Calculated properties

PET-OMAD-S (machine-learned potential) gives ordered GeSe0.25Te0.75 (P4/mmm) a min. optical phonon freq. at Γ (imag. as negative) of -102.4 1/cm.
PBEsol gives Mg2In (Pmmn) a B0 of 43 GPa.
Measurements on unstrained PbO (P4/nmm) find a smallest direct gap of 2.84 eV (300 K, optical absorption). HSE06 predicts that PbO (Pnma) (-2% equibiaxial strain in (100)) has a calculated minimum vertical band gap of 2.713 eV.
r2SCAN+D3(BJ) predicts that Sb2OSTe (C2/m) has an orientationally averaged effective hole mass (harmonic average) of 0.341 m0 and an ω_max(Γ) of the simulation cell of 580.9 1/cm.
r2SCAN predicts that ordered Rb0.2Cs0.4K0.4F (C2/m) has a density ρ of 3.826 g cm⁻³, a ⟨dNN⟩ of 2.733 Å, a lattice constant a of 13.29 Å, a unit cell dimension b of 4.003 Å, a length of lattice vector c of 9.833 Å and a cell angle beta (conventional cell) of 119.5 °.
PET-OMat-S (machine-learned potential) gives Ag2CdGeS4 (I-4) a formation enthalpy of -0.36 eV per atom.
PBEsol gives Sr2La2O2S3 (C2/m) an arithmetic mean of the Voigt and Reuss shear moduli of 26.99 GPa, a VRH Young's modulus of 70.00 GPa, a Hill-averaged Poisson ratio of 0.297, a longitudinal wave velocity of the polycrystalline aggregate of 4.619 km s⁻¹ and a transverse sound velocity vt of the polycrystalline aggregate of 2.484 km s⁻¹.
PBEsol predicts that half-Heusler HfPtGe (F-43m) (external pressure of 10 GPa) has a calculated minimum vertical band gap of 1.838 eV.
SCAN predicts that HfZr3O (Pm-3m) has a formation enthalpy of -1.23 eV per atom.
Experiment gives CuAlSnSe4 (tetragonal) a band gap of 1.9 eV. HSE06 predicts that CuAlSnSe4 (I-4) has a calculated energy gap of 1.78 eV.
optB88-vdW predicts that ordered YSc0.5In0.5N2 (Cmmm) (-1% strain applied along the [010] axis) has a strain energy per atom of 1.075 meV per atom and a uniaxial stress (tension positive) of -2.447 GPa.
r2SCAN gives ordered Sr5Mg0.5Cd0.5 (I4/mmm) (remark: without LO-TO splitting) a highest-frequency Γ mode without LO–TO splitting of 162 1/cm.
GW (G₀W₀@HSE06) predicts that TiRhAs (F-43m) has a calculated energy gap of 1.42 eV.
HISS gives SrAuAs (P-6m2) an average volume per atom of 24.7 Å³/atom.
LDA gives AuInPd2 (P4/mmm) a calculated energy gap of 0.00 eV.
PBEsol predicts that YRu2Ge2 (I4/mmm) (on the lattice of CaRu2Ge2) has a DOS within ~0.2 eV of EF of 0.575 states/eV per atom, a ħω_p (directional average) of 4.320 eV, an intraband plasma energy for polarisation parallel to the basal plane of 3.720 eV, a free-carrier plasma energy in the c direction of 5.319 eV, a product of resistivity and electron mean free path, averaged over directions of 13.33 10⁻¹⁶ Ω m² and a resistivity–mean free path product in the basal plane of 16.42 10⁻¹⁶ Ω m².
PBEsol predicts that Be2Mg2OTe3 (P-4m2) has an electron effective mass of 0.31 m0.
MS0 gives Cs2SrZnBr6 (Fm-3m) an average volume per atom of 35.9 Å³/atom.
optB86b-vdW gives BaNi2Si2 (C2/m) a formation enthalpy of -0.57 eV per atom.
r2SCAN predicts that Ba3GeS5 (P-43m) has an orientationally averaged effective hole mass (harmonic average) of 1.014 m0 and an ω_max(Γ) of the simulation cell of 388.5 1/cm.
r2SCAN predicts that Ti3MoCuNi (I4/mmm) (+2% equibiaxial strain in (110)) has an average volume per atom of 14.7 Å³/atom.
DD-RSH-CAM predicts that ordered In0.25Al0.75P0.75As0.25 (Amm2) (external pressure of 0.5 GPa) has a calculated energy gap of 1.61 eV.
PET-OMAD-S (machine-learned potential) predicts that ordered Ba0.5Sr0.5Mg2 (F-43m) (remark: without LO-TO splitting) has a highest-frequency Γ mode without LO–TO splitting of 220 1/cm.
PBEsol predicts that Y2Si2CN6 (Immm) (remark: doubtful) has a one-third of the trace of the high-frequency dielectric tensor of 5.718 and a long-wavelength refractive index n∞ averaged over polarisation directions of 2.391.
vdW-DF2 gives La2RuAgC (P4/mmm) an elastic tensor component C33 of 257.8 GPa, an elastic tensor component C44 of 14.75 GPa, a Hill-averaged Poisson ratio of 0.326, a longitudinal wave velocity of the polycrystalline aggregate of 4.225 km s⁻¹, a transverse sound velocity vt of the polycrystalline aggregate of 2.145 km s⁻¹ and a θD from the mean sound velocity of 247.5 K.
r2SCAN gives Cu10InSn (C2/m) (-0.8% equibiaxial strain in (010)) (remark: without LO-TO splitting) a highest-frequency Γ mode without LO–TO splitting of 241 1/cm.
WC predicts that NbRh2Pd (P4/mmm) has a formation enthalpy of -0.48 eV per atom.
HSE06 gives W2Si3C5 (R3m) a calculated energy gap of 0.00 eV.
PBEsol gives MgTeO4 (I-4) a B0 of 10 GPa.
PBEsol predicts that LaSi2Al2 (I4/mmm) (on the lattice of LaGa2Al2) has a DOS within ~0.2 eV of EF of 0.574 states/eV per atom, a ħω_p (directional average) of 5.433 eV, an intraband plasma energy for polarisation parallel to the basal plane of 4.666 eV, a free-carrier plasma energy in the c direction of 6.709 eV, a product of resistivity and electron mean free path, averaged over directions of 11.42 10⁻¹⁶ Ω m² and a resistivity–mean free path product in the basal plane of 15.05 10⁻¹⁶ Ω m².
HSE06 predicts that BaScSb (P4/nmm) has a DOS within ~0.2 eV of EF of 0.607 states/eV per atom.
LAK predicts that MnTiF6 (Fm-3m) (+2% strain applied along the [111] axis) has a net magnetic moment μ of 0.62 Bohr magnetons per atom.